We ran PET-MAD-S 1.6 (machine-learned potential) on W3Mo2 in C2/m (+4.5% shear strain between [001] and [010]) and found that its ΔE vs. the undeformed cell is 11.01 meV atom⁻¹ and its stress in shear is 5.016 GPa. We ran GFN1-xTB (tight binding) on WMoSSe3 in P3m1 (-0.8% uniaxial strain along [11-20]) and found that its cell volume per atom is 18.7 A^3/atom. When rock-salt GeS in Fm-3m is calculated with SevenNet-0 (machine-learned potential), the incompressibility is 55 GPa. Measurements on GeS (alpha-SnS type, Pnma) find a bulk modulus of 40.7 GPa. When WMoO6 in P4cc (+0.75% uniaxial strain along [001]) is calculated with SevenNet-0 (machine-learned potential), the cell volume per atom is 14.4 A^3/atom. When BAl2Sb2As in P3m1 is calculated with SevenNet-l3i5 (machine-learned potential), the elastic stiffness c44 is 19.19 GPa. When Fe2PdNi in P3m1 (at 10 GPa) is calculated with EAM (force field), the cell volume per atom is 11.7 A^3/atom. We ran revPBE+D3(BJ) on CdZnTe2 in R3m (+1.12% shear strain between [1-100] and [11-20]) and found that its directional harmonic mean hole mass ⟨1/mh*⟩⁻¹ is 0.190 m₀, its ΔE vs. the undeformed cell is 0.233 meV atom⁻¹ and its stress in shear is 0.210 GPa. We ran r²SCAN on W2CGe in P63/mmc and found that its ρ_calc is 14.06 g/cc, its mean NN distance is 2.275 angstrom, its a is 3.181 angstrom, its lattice constant c is 12.19 angstrom and its average distance from the W site to its 3 nearest neighbors is 2.141 angstrom. When a 2D sheet of SnGeBi4Te8 is calculated with HSE06@PBE, the ionisation energy is 5.14 eV. We ran GW (G0W0@PBE) on MgBr2 in P42/mnm and found that its theoretical Eg is 5.33 eV. When MgBr2 (P-3m1) is measured, the band gap is 8.2 eV. When EuGe2 in P6/mmm is calculated with r²SCAN, the mean carrier speed at the Fermi energy is 3.637 10⁵ m/s and the maximum site-projected spin moment is 6.456 Bohr magnetons. When HgZnO2 in Cmmm (+3.6% uniaxial strain along [100]) is calculated with PBE, the ΔE vs. the undeformed cell is 3.961 meV atom⁻¹ and the uniaxial normal stress (compression negative) is 2.361 GPa. We ran PBE on rock salt CsH and found that its cell volume per atom is 33.3 A^3/atom. Experimentally, it has a volume of 32.40 Å³/atom (diffraction). When HgZn3S4 in P3m1 (+0.75% biaxial strain in the (0001) plane) is calculated with PBE, the directional harmonic mean hole mass ⟨1/mh*⟩⁻¹ is 0.407 m₀, the ΔE vs. the undeformed cell is 0.810 meV atom⁻¹ and the mean in-plane stress σ∥ (positive = tensile) is 0.873 GPa. When Y3BiO4Se2 in Amm2 (-1% biaxial strain in the (010) plane) is calculated with r²SCAN+rVV10, the theoretical Eg is 2.23 eV. We ran PBEsol on NaSr2AsI2 in P-6m2 (remark: doubtful) and found that its mean high-frequency relative permittivity is 5.608 and its mean long-wavelength refractive index is 2.368. We ran PBE on Ca3Al2N4 in C2/c (-1% uniaxial strain along [001]) and found that its cell volume per atom is 13.5 A^3/atom. Experimentally, unstrained Ca3Al2N4 (C2/c) has a volume of 13.42 Å³/atom (293 K, diffraction). We ran GLLB-SC on 3C-GeC (-0.75% biaxial strain in the (110) plane) and found that its me* is 0.33 m₀. We ran PBEsol on Pt2Sn3 in P63/mmc and found that its a is 4.357 angstrom, its lattice constant c is 13.00 angstrom, its ρ_calc is 11.60 g/cc and its mean NN distance is 2.723 angstrom. Experimentally, it has a = 4.33, c = 12.96 Å (D5b). When RuSe2 in Pnnm (-1.6% uniaxial strain along [010]) is calculated with PBEsol (remark: doubtful), the mean high-frequency relative permittivity is 19.31 and the mean long-wavelength refractive index is 4.394. When Ta4MoWCo2 in P4/mmm is calculated with PBEsol, the theoretical Eg is 0.00 eV. When GeSb2SeTe3 in Cm (-2% biaxial strain in the (010) plane) is calculated with rev-vdW-DF2, the ΔE vs. the undeformed cell is 5.716 meV atom⁻¹ and the mean in-plane stress σ∥ (positive = tensile) is -1.593 GPa. We ran PBEsol on NbV2MoO6 in R3 (remark: doubtful) and found that its theoretical Eg is 0.00 eV. We ran PBE on Tl in P63/mmc (+0.5% biaxial strain in the (0001) plane) (remark: doubtful: the k-mesh, or the interpolation on it, may be too coarse) and found that its min. optical phonon freq. at Γ (imag. as negative) is 30.86 cm^-1. We ran MACE-MPA-0 (machine-learned potential) on LiSbSe2 in P3m1 and found that its E_form is -0.54 eV atom⁻¹. We ran r²SCAN on ZrMn2 Laves phase and found that its net magnetization is 0.69 Bohr magnetons per atom. When tetragonal rutile SnO2 (+1.5% uniaxial strain along [001], other dimensions held) is calculated with GLLB-SC, the theoretical Eg is 2.34 eV. In the lab, SnO2 (P42/mnm) shows a band gap of 3.5 eV (n-type electrode). We ran PBE on SnPbGe2 in Pmn21 (-2% biaxial strain in the (001) plane) and found that its density of states N(E) averaged over approximately EF ± 0.2 eV is 0.121 states/eV per atom, its ΔE vs. the undeformed cell is 4.989 meV atom⁻¹ and its mean in-plane stress σ∥ (positive = tensile) is -1.321 GPa. We ran LDA+U on thortveitite-type Mn2P2O7 and found that its maximum site-projected spin moment is 4.217 Bohr magnetons. We ran MACE-MPA-0 (machine-learned potential) on Zr4CoCu in I422 and found that its cell volume per atom is 18.8 A^3/atom. We ran rigid-ion Morse (force field) on tetragonal perovskite SrSnO3 (-3% biaxial strain in the (100) plane) and found that its cell volume per atom is 12.9 A^3/atom. Measurements on unstrained SrSnO3 (Pnma) find a volume of 13.07 Å³/atom (diffraction). When cubic SrTiO3 (-1.2% uniaxial strain along [110]) is calculated with MACE-MPA-0 (machine-learned potential), the ΔE vs. the undeformed cell is 1.519 meV atom⁻¹ and the uniaxial normal stress (compression negative) is -3.312 GPa.